Benchmark for cubic Laves phase EuPd2

Net moment. Calculations give 2.354 μB/atom with r²SCAN+rVV10, 2.327 μB/atom with PBE, 2.353 μB/atom with r²SCAN and 2.325 μB/atom with PBEsol. In the lab it is 2.33 μB/atom (by magnetisation measurements, on a single crystal).

Curie temperature. Calculations give 117 K with r²SCAN+U. In the lab it is 80 K (approximate).

Lattice constant a. Calculations give 7.663 Å with PBEsol. In the lab it is 7.763 Å.